Computed values

ordered InP0.4As0.6 (R3m, #160) was studied in PET-OMAD-S (machine-learned potential), where its bulk modulus K equals 57 GPa.

Within PET-OMat-S (machine-learned potential), Mg3Cd2Zn3Se8 (Cmm2, #35) is found to have a Voigt–Reuss–Hill shear modulus of 19.49 GPa, an aggregate Young's modulus Y (VRH) of 51.55 GPa, a νH of 0.323, an isotropic aggregate VP of 4.098 km s⁻¹, a transverse acoustic velocity vT in polycrystalline form of 2.096 km s⁻¹ and a Debye temperature ΘD from the average sound velocity of 235.0 K.

As measured, InSbNi2O6 (R3) has an ordered moment of 1.89 μB (for Ni, at 1.7 K, by neutron diffraction, on a powder). InSbNi2O6 (R3, #146) (-2% (0001) biaxial strain) was studied in PBEsol, where its largest atomic spin magnetic moment equals 1.361 Bohr magnetons, its elastic strain energy equals 8.121 meV/atom and its average in-plane stress (tensile positive) equals -5.767 GPa.

GeBi2Sb2Te7 (P-3m1, #164) was studied in rev-vdW-DF2, where its lattice parameter a equals 4.347 angstrom, its unit-cell edge length c equals 23.76 angstrom, its D_calc equals 6.950 g cm⁻³, its mean nearest-neighbor separation equals 3.059 angstrom, its shortest center-to-vertex distance in the Sb coordination polyhedron equals 3.031 angstrom and its largest Sb–ligand distance in the first coordination shell equals 3.201 angstrom.

Within MACE-MPA-0 (machine-learned potential), Be2Zn2STe3 (Cm) (+3% biaxial strain in the (001) plane) is found to have a volume per atom of 24.5 A^3/atom.

Co2Ir (I4/mmm, #139) (under 5 GPa) was studied in PBEsol, where its ΔV/V0 equals -1.762 %.

Experiment gives Ba0.5Sr0.5TiO3 (alloy, Pm-3m) an electronic permittivity of 5.48 (298 K, square of refractive index, film deposited at 50% OMR, refractive index squared) and a refractive index of 2.45 (film, at 470 nm, 298 K). BaSrTi2O6 (R3m, #160) was studied in PBEsol, where its frequency of the lowest Γ-point optical mode (negative values denote imaginary frequencies) equals 84.04 1/cm, its average high-frequency dielectric constant equals 6.199, its long-wavelength index of refraction (isotropic average) equals 2.490 and its Δn (ne − no) equals -0.048.

B27-TiB was studied in PBE, where its near-Fermi-level density of states (DOS, window half-width ≈ 0.2 eV) equals 0.509 states/eV per atom.

Within PBEsol, Li2TaNbO6 (I4mm, #107) (+0.75% (001) biaxial strain) is found to have a relative change in the (001) interplanar spacing of -0.640 %.

RbFeTe2 (C2/c, #15) (+1.5% (100) biaxial strain) was studied in PBE, where its lattice parameter a equals 7.931 angstrom, its lattice parameter b equals 13.21 angstrom, its unit-cell edge length c equals 6.071 angstrom, its D_calc equals 4.486 g cm⁻³, its mean nearest-neighbor separation equals 2.854 angstrom and its shortest center-to-vertex distance in the Rb coordination polyhedron equals 3.769 angstrom.

Within revPBE, an ultrathin sheet of ordered AlSe0.5S0.5 (+2% in-plane biaxial strain) is found to have an elastic strain energy of 6.022 meV/atom and an average in-plane stress σ2D (+ tensile, − compressive) of 1.728 N/m.

Within PBE, Nb2CuCo (P4/mmm, #123) (-2% uniaxial strain parallel to [110]) is found to have a lattice parameter a of 2.759 angstrom, a unit-cell edge length c of 7.693 angstrom, a D_calc of 8.745 g cm⁻³, a mean nearest-neighbor separation of 2.668 angstrom, a shortest center-to-vertex distance in the Co coordination polyhedron of 2.638 angstrom and a largest Co–ligand distance in the first coordination shell of 2.759 angstrom.

Within PBEsol, InMnBr3 (R3m, #160) (remark: not the ground state) is found to have a formation energy per atom of -0.72 eV atom⁻¹.

Within GFN1-xTB (tight binding), w-BN (P6_3mc, #186) (+2% uniaxial strain parallel to [1-100]) is found to have an elastic strain energy of 6.212 meV/atom and a tension-positive uniaxial stress of 16.68 GPa.

Experiment gives unstrained GaAs (F-43m) a volume of 22.59 Å³/atom (diffraction). Within PBE, wurtzite GaAs (+2.4% uniaxial strain parallel to [11-20]) is found to have a volume per atom of 24.3 A^3/atom.

SrAu2 (P6/mmm, #191) (-0.5% (0001) biaxial strain) was studied in PET-OMAD-S (machine-learned potential) (remark: without LO-TO splitting), where its ω_max(Γ) equals 134 1/cm.

Ge2SbGaTe5 (P3m1, #156) (P3m1 configuration, 30% heteroatomic pairs) was studied in rev-vdW-DF2, where its formation energy per atom equals -0.12 eV atom⁻¹.

Within MACE-MPA-0 (machine-learned potential), BeCdZnSe3 (P3m1) is found to have a frequency of the lowest Γ-point optical mode (negative values denote imaginary frequencies) of 36.47 1/cm.

Within r²SCAN, Sn3GeTe3Se (R3m) (-1% biaxial strain in the (0001) plane) is found to have an elastic strain energy of 0.893 meV/atom and an average in-plane stress (tensile positive) of -0.443 GPa.

Pd3Cu3Ge2 (R-3m, #166) (under 4 GPa) was studied in PBEsol, where its near-Fermi-level density of states (DOS, window half-width ≈ 0.2 eV) equals 0.351 states/eV per atom.

Ru11Ir (Pmm2, #25) was studied in SevenNet-l3i5 (machine-learned potential), where its volume per atom equals 14.0 A^3/atom.

Within PET-OMat-S+D3(BJ) (machine-learned potential), chalcopyrite CuInSe2 (I-42d) (+1.5% biaxial strain in the (001) plane) is found to have an elastic strain energy of 1.707 meV/atom and an average in-plane stress (tensile positive) of 0.736 GPa.

GaN ((0001)-plane biaxial strain: +1%, cell clamped out of plane) was studied in Stillinger-Weber (force field), where its elastic strain energy equals 3.506 meV/atom and its average in-plane stress (tensile positive) equals 4.815 GPa.

In2Al2As2SbP (Pm, #6) (-2% (100) biaxial strain) was studied in PBE, where its largest P–ligand distance in the first coordination shell equals 2.620 angstrom and its relative change in the (100) interplanar spacing equals 1.973 %.

Within vdW-DF-cx, Cd2HfSnO6 (I4/m, #87) (remark: doubtful: it includes the strain energy of another functional's geometry) is found to have a formation energy per atom of -2.04 eV atom⁻¹.

Within rSCAN, SiIn (P6_3mc, #186) is found to have a near-Fermi-level density of states (DOS, window half-width ≈ 0.2 eV) of 0.480 states/eV per atom, an average vF of 7.756 10⁵ m/s and a relative energy E_rel (reference: I-4m2 structure) of -2.91 meV/atom.

In experiments on unstrained Ge (Fd-3m), the volume is 22.64 Å³/atom (298 K, diffraction). hexagonal-diamond Ge (+1.6% uniaxial strain parallel to [11-20]) was studied in Tersoff (force field), where its volume per atom equals 22.9 A^3/atom.

Within PBEsol, ordered PbS0.25Se0.75 (P4/mmm, #123) (-3% uniaxial strain parallel to [001]) is found to have a tension-positive uniaxial stress of -5.044 GPa.

In the lab, unstrained Zr0.5Ti0.5O2 (alloy, Pbcn) shows a band gap of 3.65 eV (diffuse reflectance at room temperature). ordered Zr0.5Ti0.5O2 (I-4m2, #119) (same cell size and shape as HfZrO4) was studied in PBEsol, where its computed bandgap energy equals 2.14 eV.

ordered Sn0.2Si0.8C (P3m1, #156) (+3% uniaxial strain parallel to [11-20]) was studied in PBE+D3(BJ), where its volume per atom equals 11.6 A^3/atom.

Within RPBE, Nb2S5 (Cmmm, #65) is found to have a computed bandgap energy of 0.00 eV.

Within PBEsol, Cu2ZnSnSSe3 (Cm) is found to have a shortest center-to-vertex distance in the Sn coordination polyhedron of 2.479 angstrom and a largest Sn–ligand distance in the first coordination shell of 2.583 angstrom.